Simulation summary

Task: estimate the PBEsol result for orthorhombic ordered Ge1.5Si1.5N4 (Imm2, orthorhombic) (-1.5% biaxial strain in the (001) plane).
Answer: mean in-plane stress (negative in compression) -7.902 GPa

Q: What does MACE-MPA-0 (machine-learned potential) give for cubic SrBaZr2O6 (Fm-3m, cubic)?
A: The G_H is 86.70 GPa, the E_VRH is 218.8 GPa, the c11 is 299.8 GPa, the c12 is 79.80 GPa, the c44 is 73.89 GPa and the Poisson's ratio (Hill) is 0.262.

Task: estimate the GW (G0W0@PBE) result for rhombohedral sodium nitrate (NaNO3) (R32, rhombohedral).
Answer: calculated min. direct gap 7.829 eV

Q: What does r2SCAN give for WNb2VO8 (Pmmm) (remark: doubtful: it includes the strain energy of another functional's geometry)?
A: The E_f is -2.49 eV/atom.

Task: estimate the PET-OMat-S (machine-learned potential) result for Cr3Si-type V3As.
Answer: lowest zone-centre optic mode frequency (negative when imaginary) 148.3 1/cm

Task: estimate the r2SCAN result for beta-magnesium chloride (P-3m1, trigonal) (+0.5% biaxial strain in the (0001) plane).
Answer: calculated VBM–CBM gap 6.33 eV
When unstrained MgCl2 (R-3m) is measured, the band gap is 9.2 eV.

Q: What does r2SCAN give for hexagonal titanium (Ti) (P6/mmm, hexagonal) (remark: without LO-TO splitting)?
A: The highest phonon wavenumber at q = 0 (without LO–TO splitting) is 236 1/cm.

Q: What does PBE+U give for NaFeO2 (C2/m) (+1% biaxial strain in the (001) plane)?
A: The total magnetic moment per atom is 0.00 μB per atom.
When unstrained NaFeO2 (R-3m) is measured, the saturation moment per atom is 1.25 μB (in a saturating field, pulsed-field magnetization to 25 T).

Task: estimate the MACE-MPA-0 (machine-learned potential) result for orthorhombic In5GaN6 (Pmm2, orthorhombic) (+3% biaxial strain in the (001) plane).
Answer: E(ε) − E(0) 10.71 meV atom⁻¹ and mean in-plane stress (negative in compression) 3.633 GPa

Task: estimate the rev-vdW-DF2 result for trigonal SiH (P-3m1, trigonal) (-1% biaxial strain in the (0001) plane).
Answer: calculated min. direct gap 2.194 eV

Q: What does PBEsol give for HgZn2In (F-43m)?
A: The E_f is 0.18 eV/atom.

Q: What does CHGNet 0.3.0 (machine-learned potential) give for perovskite calcium manganite (Pnma, orthorhombic) (remark: not the ground state)?
A: The energy difference ΔE with respect to the P63/mmc phase is -70.81 meV atom⁻¹.